DFT results

- Ta4HgSe (space group P4mm): r2SCAN+rVV10 mean atomic volume 19 A^3/atom
- Y2MgHfS6 (space group P21/c): r²SCAN mean atomic volume 21 A^3/atom
- Al3SbBr6 (space group P21): r2SCAN+rVV10 mean atomic volume 32 A^3/atom
- rhodium silicide (space group P63/mmc): r²SCAN mean atomic volume 15 A^3/atom [expt.: RhSi (P21/c): volume = 13.04 Å³/atom (diffraction)]
- Si3P4 (space group I-42m): LAK mean atomic volume 20 A^3/atom
- MgPdSe2 (space group P42/mmc): r²SCAN mean atomic volume 24 A^3/atom
- GaAl2Ge2As3 (space group R3m): r²SCAN mean atomic volume 23 A^3/atom
- Li2Sn2Te3 (space group R-3m): r²SCAN mean atomic volume 29 A^3/atom
- Y3AlO6 (space group Cmc21): r²SCAN mean atomic volume 13 A^3/atom
- GdMg11Si12O36 (space group Pmm2): r2SCAN0 mean atomic volume 8 A^3/atom
- Sc2Zr3S9 (space group C2/m): r²SCAN mean atomic volume 23 A^3/atom
- Ag2PbAl2Sn3S8 (space group P21/c): r2SCAN+rVV10 mean atomic volume 23 A^3/atom
- MnTa3O6 (space group C2/m): r²SCAN mean atomic volume 12 A^3/atom
- InVO4 (space group Cmcm): r²SCAN mean atomic volume 14 A^3/atom [expt.: volume = 13.53 Å³/atom (diffraction)]
- KPbBiTeO6 (space group R3): r²SCAN mean atomic volume 16 A^3/atom
- SrPtZn (space group P63/mmc): r²SCAN mean atomic volume 24 A^3/atom
- Ba4As2Se (space group Cc): r²SCAN mean atomic volume 35 A^3/atom
- CaTh(BO3)2 (space group R-3): r²SCAN mean atomic volume 13 A^3/atom
- PtGe2Te2I2Br2 (space group P-3m1): rev-vdW-DF2 mean atomic volume 30 A^3/atom
- 4H-silicon carbide: HSE06 mean atomic volume 10 A^3/atom [expt.: SiC (24-layer polytype, R3m): volume = 10.37 Å³/atom (diffraction)]
- Al3BC3 (space group P63/mmc): r²SCAN mean atomic volume 11 A^3/atom
- InAl7Sb8 (space group C2): r2SCAN+rVV10 mean atomic volume 30 A^3/atom
- (NH4)3CuAl4(NH3)F16 (space group P1): r²SCAN mean atomic volume 8 A^3/atom
- AgAuSc2O4 (space group P2/m): r2SCAN+rVV10 mean atomic volume 14 A^3/atom